Simulation summary

| crystal | symmetry | case | functional | remark | volume [Å³ per atom] | observed |
|---|---|---|---|---|---|---|
| Cu2GaInSe4 | I-4 | - | PET-OMat-S (machine-learned potential) | - | 24.0 | - |
| ZnTe | P6422 | - | bond-order (force field) | doubtful: it relaxed to a cell whose proportions differ from the given one's by over 8% | 24.6 | ZnTe (F-43m): volume = 28.08 Å³/atom (diffraction) |
| BaSi2 | P6/mmm | - | RPBE | - | 26.4 | volume = 26.87 Å³/atom (diffraction) |
| Ti3SiC4 | P-43m | - | PBE | - | 12.7 | - |
| SrHfP2 | R-3m | at 1.5 GPa | revPBE | - | 22.8 | - |
| Ag2NiSn | F-43m | - | PET-MAD-S 1.6 (machine-learned potential) | - | 16.4 | - |
| NbSe2F | Amm2 | - | SevenNet-0 (machine-learned potential) | - | 27.8 | - |
| CaMn4O8 | R-3m | +0.5% biaxial strain in the (0001) plane | SevenNet-0 (machine-learned potential) | - | 13.6 | - |
| Al2NP | R3m | -3% biaxial strain in the (0001) plane | MACE-MPA-0 (machine-learned potential) | - | 14.5 | - |
| NaTi4BiO8 | R3m | - | PBE | - | 12.3 | - |
| Zn7S4Se3 | R3m | R3m order with 29% unlike pairs | LDA | - | 20.0 | - |
| LiBaTiH6 | F-43m | - | PET-OMat-S (machine-learned potential) | - | 14.0 | - |
| LaYSc2O6 | R32 | - | MACE-MPA-0 (machine-learned potential) | - | 13.1 | - |
| CdZnSSe | P3m1 | -2.4% uniaxial strain along [0001] | Stillinger-Weber (force field) | - | 23.5 | - |
| TaVP2 | C2 | +1% biaxial strain in the (001) plane | PBEsol | - | 14.6 | - |
| C14 Laves phase TiFe2 | P6_3/mmc | - | RPBE | doubtful | 13.2 | volume = 13.00 Å³/atom (diffraction) |
| HfTi6N7 | I4/mmm | +2% biaxial strain in the (001) plane | LDA | - | 9.8 | - |
| Zr2GeSiO8 | I-4 | +1.5% biaxial strain in the (110) plane | PBE | - | 10.6 | - |
| epsilon-Ag3Sn | - | -1.2% biaxial strain in the (001) plane | PBEsol | - | 18.0 | unstrained Ag3Sn (Pmmn): volume = 18.49 Å³/atom (diffraction) |
| RuCoNi2Si8 | Cmmm | - | PET-OMAD-S (machine-learned potential) | - | 13.3 | - |
| Mg2SnO4 (magnesium orthostannate) | Pbam | - | rigid-ion Morse (force field) | - | 11.2 | - |
| Nb4CN3 | P3m1 | P3m1 order with 25% unlike pairs | r²SCAN+D3(BJ)-ATM | - | 11.0 | - |
| rutile titanium(IV) oxide | - | +4.5% uniaxial strain along [110] | LDA | - | 10.5 | unstrained TiO2 (P42/mnm): volume = 10.39 Å³/atom (diffraction) |
| orthorhombic iron tetraboride | - | at 2.5 GPa | RPBE | - | 7.2 | FeB4 (Pnnm) at ambient pressure: volume = 7.28 Å³/atom (diffraction) |